Computed values

compound & space group & case & functional & result & experiment \\
\hline
cubic LiTiIrSn & F-43m & cell parameters taken from LiHfIrSn & mTASK & effective mass of electrons 1.69 m₀ & - \\
trigonal VPt₂S₆ & P-3m1 & - & LDA & total magnetic moment per atom 0.12 μ_B/atom & - \\
orthorhombic V₂Pt₃ & Cmcm & cell parameters taken from V₂Ni₃ & PBEsol & electronic DOS in a window of about ±0.2 eV centered on the Fermi energy 0.671 states/eV per atom; GH 252.2 GPa; VRH Young's modulus 673.4 GPa; VRH Poisson's ratio 0.335; vL (polycrystal) 7.099 km/s; aggregate shear-wave velocity VS 3.534 km/s & - \\
cubic Rb₂InBiBr₆ & Fm-3m & - & GW (G₀W₀@r²SCAN) & calculated minimum direct band gap 1.629 eV; median optical transition energy 4.072 eV & - \\
orthorhombic ordered Mg₀.₅Hg₀.₅S₀.₇₅Se₀.₂₅ & Cmm2 & - & PBEsol & bulk modulus B 56 GPa & - \\
tetragonal CrCu₂ZnN & P4/mmm & - & HSE06 & electronic DOS in a window of about ±0.2 eV centered on the Fermi energy 0.210 states/eV per atom; spin polarization near the Fermi level -8.09 %; largest local magnetic moment (spin contribution) 2.723 μB & - \\
tetragonal PtCu₈ & I4/mmm & - & PET-OMat-S (machine-learned potential) & atomic volume 12.3 A^3/atom & - \\
cubic double perovskite strontium aluminum tantalate & - & biaxial ε∥ = +1.5%, (110) plane & r2SCAN & median optical transition energy 9.549 eV; strain-induced change in total energy 6.032 meV/atom; average in-plane stress (tensile positive) 5.612 GPa & - \\
CdPbSeTe & P4/nmm & on the lattice of CdHgSeTe & r2SCAN & electronic DOS in a window of about ±0.2 eV centered on the Fermi energy 0.182 states/eV per atom & - \\
tetragonal Al₂SSe₂ & I4₁md & - & GLLB-SC & effective mass of electrons 0.46 m₀ & - \\
aluminum monoselenide & - & 2D form, isotropic in-plane strain of -1% & MACE-MPA-0 (machine-learned potential) & lowest zone-center optical phonon frequency (negative if imaginary) 61.39 cm-1 & - \\
tetragonal calcium carbide & I4/mmm & - & r2SCAN & calculated Eg 1.50 eV & - \\
9R-zinc sulfide & - & - & Stillinger-Weber (force field) & elastic stiffness constant C44 20.50 GPa; VRH Poisson's ratio 0.372; vL (polycrystal) 5.161 km/s; aggregate shear-wave velocity VS 2.328 km/s; θD from the mean sound velocity 289.2 K & ZnS (F-43m): Poisson's ratio = 0.32 (295 K, Voigt-Reuss-Hill average of measured elastic constants); ZnS (phase not stated): Debye temperature = 315 K (calorimetric, low-temperature limit); ZnS (sphalerite, F-43m): transverse speed of sound = 2.56 km/s (mean value for mineral); ZnS (β, F-43m): longitudinal speed of sound = 5.51 km/s \\
rhombohedral CsIrF₆ & R-3m & +1.5% uniaxial deformation along [0001] & MN15-L & total magnetic moment per atom 0.25 μ_B/atom & - \\
trigonal ordered Zr₁.₅Ti₀.₅CSn & P3m1 & +2.4% uniaxial deformation along [11-20] & PBEsol & electronic DOS in a window of about ±0.2 eV centered on the Fermi energy 0.432 states/eV per atom; strain-induced change in total energy 5.359 meV/atom; uniaxial stress σ (positive in tension) 4.337 GPa & - \\
orthorhombic Cs₃KRb₂Se₆ & Imm2 & cell parameters taken from Cs₃KRb₂S₆ & r2SCAN & calculated Eg 1.58 eV & - \\